First-principles data

| formula | space group | case | experimental value | theory | result |
|---|---|---|---|---|---|
| TiMnFePt | F-43m, No. 216 | (001) in-plane biaxial strain of +1.5% | - | MACE-MPA-0 (machine-learned potential) | atomic volume 14.3 A^3/atom |
| Ti6C5S | C2/m, No. 12 | - | - | r²SCAN | atomic volume 11.0 A^3/atom |
| OsGaO4 | P21/c, No. 14 | - | - | MACE-MPA-0 (machine-learned potential) | compression modulus 172 GPa |
| La5Ag4Cd | P4/mmm | - | - | PET-OMAD-S (machine-learned potential) | atomic volume 27.1 A^3/atom |
| Pb2Cd2SnSe5 | R3m | R3m order with 12% unlike pairs | - | r²SCAN | atomic volume 26.4 A^3/atom |
| KSrAs | P4/nmm, No. 129 | - | - | PBEsol | ΔH_f -0.76 eV atom⁻¹ |
| tetragonal PbWO4 | - | - | band gap 4.7 eV (thermoluminescence and photocurrent) | HSE06 | calculated lowest direct bandgap 4.638 eV |
| La3RuGa | Fmmm, No. 69 | - | - | vdW-DF | calculated band gap 0.00 eV |